DFT results

## TiSi2-type RuAl2, Co_Ru center, substituted fraction x = 1/8
PBE results
lattice constant a: 4.727 angstrom
lattice parameter b: 8.032 angstrom
c-axis lattice parameter: 8.823 angstrom
⟨dNN⟩ (dopant site, 10-fold coordination): 2.639 angstrom
ΔV_atom/V_atom: -0.618 %

## MnPtGa in P63/mmc, Ti substituting for Mn, 16.7% Ti
LDA results
lattice constant a: 4.272 angstrom
c-axis lattice parameter: 5.260 angstrom
⟨dNN⟩ (dopant site, 14-fold coordination): 2.778 angstrom
ΔV_atom/V_atom: 0.949 %

## InGaS2 in Pmn21, neutral Ga vacancy, 32-atom cell
mBJ results
max. atomic spin moment ms: 0.378 Bohr magnetons

## MgCd3SSe3 in R3m, No. 160, (11-20) facet, film 8.5 angstroms in thickness
RPBE results
remark: doubtful: it includes the strain energy of another functional's geometry
surface energy γ: 0.3 J m⁻²

## rock-salt SnTe in Fm-3m, No. 225, neutral Sn_Te center, 32-site supercell, μ_Sn at the Sn-rich limit
r²SCAN results
remark: doubtful
defect formation energy: 0.7 eV

## rhombohedral LaAlO3 in R-3c
r²SCAN results
lattice constant a: 5.364 angstrom
c-axis lattice parameter: 13.10 angstrom
observed: a = 3.79 Å (rhombohedrally distorted perovskite, pseudo-cubic cell)

## Cd4Hg2S3Se3 in P1, No. 1, neutral Vac_Se center (next to 3 Cd and 1 Hg), 24-atom cell, μi = μi(pure element)
SCAN results
remark: doubtful: it includes the strain energy of another functional's geometry
defect formation energy: 1.9 eV

## Zn2HfO4 in Fd-3m, Y substituting for Hf, 1 in 4
PBE results
remark: doubtful: the moment doesn't fit the electron count, so bands are partly filled on this k-mesh
calculated maximum bandgap in the neighbourhood of the Fermi energy: 2.462 eV
calculated gap between the highest occupied and lowest unoccupied levels: 0.000 eV

## TaNb4N5 in Amm2
r²SCAN results
lattice constant a: 2.879 angstrom
lattice parameter b: 2.951 angstrom
c-axis lattice parameter: 25.55 angstrom

## In2Al2Se5S in C2, No. 5
PET-MAD-S 1.6 (machine-learned potential) results
V/N: 22 Å³/atom

## ordered Ta0.5Nb0.5 in Cmmm, No. 65
PBEsol results
density of states within about 0.2 eV of the Fermi energy: 1.382 states/eV per atom
average Fermi velocity: 5.438 10⁵ m/s

## CeO2 in I41/amd
LDA results
lattice constant a: 4.230 angstrom
c-axis lattice parameter: 11.61 angstrom
ρ: 5.505 g/cm³
average nearest-neighbor distance: 2.207 angstrom
shortest interatomic distance: 2.207 angstrom
observed: CeO2 (Fm-3m): density = 7.22 g/cm³

## ordered In0.5Al1.5O3 in Cm, No. 8
MACE-MPA-0 (machine-learned potential) results
formation energy from the elements: -2.7 eV atom⁻¹

## Hg2MgSTe2 in Imm2, No. 44, (100) facet, film 8.9 angstroms in thickness
PBEsol results
surface energy γ: 0.3 J m⁻²

## Ga2AlP3 in I-4m2
PBE results
remark: doubtful: it includes the strain energy of another functional's geometry
formation energy from the elements: -0.5 eV atom⁻¹

## CoCu in P2/m, No. 10
PBEsol results
density of states within about 0.2 eV of the Fermi energy: 0.877 states/eV per atom
spin polarization P close to the Fermi level: -60.55 %
max. atomic spin moment ms: 1.577 Bohr magnetons

## ordered Mg0.5Zn0.5O in R3m, No. 160, neutral Vac_Zn center, 28-atom simulation cell
PBEsol+D3(BJ) results
calculated maximum bandgap in the neighbourhood of the Fermi energy: 2.036 eV
calculated gap between the highest occupied and lowest unoccupied levels: 0.000 eV
observed: Mg0.5Zn0.5O (alloy): band gap = 4.5 eV (film, metastable solid solution)

## Y2O2Te in I4/mmm, No. 139, (100) facet, film 5.8 angstroms in thickness
PBEsol results
average nearest-neighbor distance: 2.354 angstrom
vertical distance between the film's topmost and bottommost nuclei: 3.934 angstrom
shortest interatomic distance: 2.080 angstrom

## Ti2MoAl in Fm-3m, (110) surface, 8.9 Å film
PBEsol results
surface energy γ: 2.3 J m⁻²

## emplectite (CuBiS2)
PBEsol results
V/N: 21 Å³/atom
observed: volume = 21.81 Å³/atom (diffraction)

## chalcopyrite CuGaS2 in I-42d, No. 122, (110) facet, film 3.8 angstroms in thickness
PBEsol+D3 results
electron affinity (EA): 3.3 eV

## Rb2SnO2 in P2_12_12_1, No. 19, (100) facet, film 8.8 angstroms in thickness
PBE results
calculated energy band gap: 1.7 eV

## CsCl-type FeAl
PBE+rVV10L results
net magnetic moment μ: 0.3 μB/atom

## chalcopyrite AgInS2 in I-42d, No. 122
HSE06@PBE results
calculated direct band gap: 1.322 eV
observed: band gap = 1.87 eV (chalcopyrite, 300 K)

## LiC in Immm, No. 71, Ga_C center, substituted fraction x = 1/16
HSE06@PBE results
calculated gap between the highest occupied and lowest unoccupied levels: 1.726 eV
net spin magnetic moment per cell: 1 Bohr magnetons
max. atomic spin moment ms: 0.189 Bohr magnetons

## Na2CuO2 in Immm, No. 71, (010) facet, film 9.1 angstroms in thickness
PBE results
surface energy γ: 0.6 J m⁻²

## Au2AgSn in Cmcm, No. 63, (001) facet, film 4.9 angstroms in thickness
LDA results
WF: 4.9 eV

## α-AgCuPO4, neutral Vac_Cu center, 28-atom simulation cell
PBEsol results
net spin magnetic moment per cell: 1.002 Bohr magnetons
max. atomic spin moment ms: 0.496 Bohr magnetons

## BeFeCoSi in F-43m
SevenNet-0 (machine-learned potential) results
V/N: 10 Å³/atom

## TaNbC in P3m1, neutral C vacancy, 27-atom cell, from the pure elements
PET-OMat-S (machine-learned potential) results
defect formation energy: 2.8 eV

## ordered In0.5Ga0.5N in R3m, No. 160, (11-20) facet, film 5.1 angstroms in thickness
r²SCAN results
remark: doubtful: it includes the strain energy of another functional's geometry
surface energy γ: 1.6 J m⁻²

## Zr2PdZn in P4/mmm
PBEsol results
lowest optical phonon frequency at Γ (imaginary shown as negative): 88.18 cm-1